Computed values

When Al$_3$PAs$_2$ (space group Imm2) is calculated with PW91, the harmonic mean of the directional hole effective masses is 0.281 mₑ.

When ordered CdS$_{0.6}$Se$_{0.4}$ (space group R3m) is calculated with LDA, the electron band mass is 0.09 mₑ.

We ran r2SCAN on beta-Sn3N4 (space group P63/m) and found that its electron band mass is 0.11 mₑ.

When AlGaSb2 (space group P3m1) is calculated with PET-OMAD-S (machine-learned potential), the heat of formation is -0.12 eV per atom.

We ran LDA on ordered Ga$_{0.5}$Al$_{0.5}$N (space group P3m1) (-0.75% [11-20] uniaxial strain) (remark: without LO-TO splitting) and found that its top zone-centre optical mode is 719 cm⁻¹.

We ran PBE on In2Ga3Al3N8 (space group Pm) (+2.25% shear strain between [001] and [010]) and found that its ⟨d$_{NN}$⟩ is 1.947 angstrom, its shortest In nearest-neighbour distance is 2.085 angstrom and its largest In–ligand distance in the first coordination shell is 2.208 angstrom.

We ran PBEsol on InAl$_2$F$_9$ (space group P4/mmm) (under 1.5 GPa pressure) and found that its electron band mass is 0.65 mₑ.

When a 2D form of zirconium molybdate is calculated with HSE06@PBE, the calculated E$_g$ is 5.10 eV.

When PtPd$_2$NiSi$_4$ (space group Pm) (under biaxial strain of +1% in the (010) plane) is calculated with PBEsol, the near-Fermi-level density of states (DOS, window half-width ≈ 0.2 eV) is 0.281 states/eV per atom, the E$_{strain}$ is 1.811 meV atom⁻¹ and the average in-plane stress (tensile positive) is 1.965 GPa.

When GaB3N2As2 (space group R3m) is calculated with PET-OMat-S (machine-learned potential), the heat of formation is 0.00 eV per atom.

When MgCuP (space group Pnma) (+2% biaxial strain in the (100) plane) is calculated with PBEsol, the largest P–ligand distance in the first coordination shell is 2.774 angstrom and the strain perpendicular to the (100) plane is -1.090 %.

We ran PBE on Au2CoIn (space group P3m1) (on the lattice of Au2AgIn) and found that its near-Fermi-level density of states (DOS, window half-width ≈ 0.2 eV) is 0.928 states/eV per atom, its average band velocity magnitude at E$_F$ is 2.723 10⁵ m/s, its spin polarization near E$_F$ is -70.44 % and its maximum spin magnetic moment on a single atom is 1.770 Bohr magnetons.

We ran r2SCAN on CsCl-type LiAg (space group Pm-3m) and found that its heat of formation is -0.16 eV per atom.

When lanthanum copper oxysulfide (space group P4/nmm) is calculated with PET-OMAD-S+D3(BJ) (machine-learned potential) (remark: doubtful: it relaxed to a cell whose proportions differ from the given one's by over 8%; without LO-TO splitting), the top zone-centre optical mode is 408 cm⁻¹.

When PbSi5C6 (space group P3m1) is calculated with r2SCAN+D3(BJ), the electron band mass is 0.41 mₑ.

When Tl$_2$As$_2$SnS$_6$ (space group P-3) (+0.5% [0001] uniaxial strain) is calculated with HSE06@PBE, the calculated E$_g$ is 1.68 eV. In experiments on unstrained Tl2As2SnS6 (P-3), the band gap is 1.68 eV (powder, diffuse reflectance).

We ran PBE on Y$_3$Sc$_3$InN$_7$ (space group R3m) (-1.5% [0001] uniaxial strain) (remark: doubtful) and found that its harmonic mean of the directional hole effective masses is 0.635 mₑ.

We ran PBEsol on Hf1 O6 Ru1 Sr2 (space group I4/m, No. 87) (biaxial ε∥ = +2%, (100) plane) and found that its length of lattice vector c is 8.201 angstrom, its mass per unit volume is 7.055 g cm⁻³, its ⟨d$_{NN}$⟩ is 2.123 angstrom, its shortest Hf nearest-neighbour distance is 2.047 angstrom, its largest Hf–ligand distance in the first coordination shell is 2.083 angstrom and its strain perpendicular to the (100) plane is -1.683 %.

We ran MACE-MPA-0 (machine-learned potential) on InGaAlSb$_3$ (space group P3m1) (+3.6% [11-20] uniaxial strain) (remark: without LO-TO splitting) and found that its top zone-centre optical mode is 283 cm⁻¹.

We ran PBE on YCrB2 (space group P63/mmc) and found that its heat of formation is -0.24 eV per atom.

When SiGe5Sb8 (space group Pm) is calculated with PBE, the mass per unit volume is 5.102 g cm⁻³, the ⟨d$_{NN}$⟩ is 2.682 angstrom, the unit-cell edge length a is 10.99 angstrom, the b is 4.092 angstrom, the length of lattice vector c is 11.27 angstrom and the angle β between the conventional lattice vectors a and c is 118.7 deg.

When PtPb (space group P6$_3$/mmc) is calculated with r2SCAN, the average volume per atom is 22.4 A^3/atom. In the lab, it shows a volume of 21.49 Å³/atom (diffraction).

We ran GW (G0W0 from PBEsol) on GaAlPSb (space group Pmm2) (remark: doubtful: the step to a band edge, which was taken from another method's bands, may not hold here) and found that its calculated minimum direct band gap is 0.946 eV.

We ran rigid-ion Morse (force field) on ZrGeSi$_2$O$_8$ (space group Pm) and found that its average volume per atom is 9.7 A^3/atom.

When a 2D form of GeBi$_2$Te$_4$ is calculated with PBE, the ionization potential (IP) is 5.20 eV.

We ran PBE on PbFCl-type CaFBr (remark: doubtful: it relaxed to a cell whose proportions differ from the given one's by over 8%) and found that its heat of formation is -3.03 eV per atom.

When GeBi$_2$Sb$_2$Te$_7$ (space group P3m1) (under biaxial strain of +0.5% in the (0001) plane) is calculated with rev-vdW-DF2 (remark: doubtful: the gap is so narrow that the bands may be inverted), the electron band mass is 0.11 mₑ.

When RhAg$_3$Sn$_4$ (space group P2/m) is calculated with r2SCAN+rVV10, the near-Fermi-level density of states (DOS, window half-width ≈ 0.2 eV) is 0.396 states/eV per atom.

When BaTiO3 (space group Amm2) (-0.8% biaxial strain in the (001) plane) is calculated with PBEsol, the lowest q = 0 optical phonon frequency ν$_{opt}$ (minus sign if imaginary) is 97.09 cm⁻¹, the mean clamped-ion dielectric constant is 6.045 and the directionally averaged long-wavelength refractive index is 2.459. Measurements on unstrained BaTiO3 (P4mm) find an electronic permittivity of 5.8 (from n squared). Measurements on unstrained BaTiO3 (orthorhombic, Amm2) find a refractive index of 2.395 (at 589 nm, least principal value).

When LiBrF (space group I4/mmm) is calculated with PBEsol, the heat of formation is -1.75 eV per atom.

When HgNi$_3$OF$_6$ (space group Cmc2$_1$) is calculated with PBE+U, the magnetization M is 0.00 μB/atom.

We ran r2SCAN on InGa$_2$As$_3$ (space group P3m1) and found that its calculated minimum direct band gap is 0.271 eV.